Benchmark for CoHPO3·H2O (Pca21)

Volume: calculated: r²SCAN+U+rVV10 9.78 Å³/atom; r²SCAN+rVV10 9.72 Å³/atom | measured: 10.02 Å³/atom (diffraction)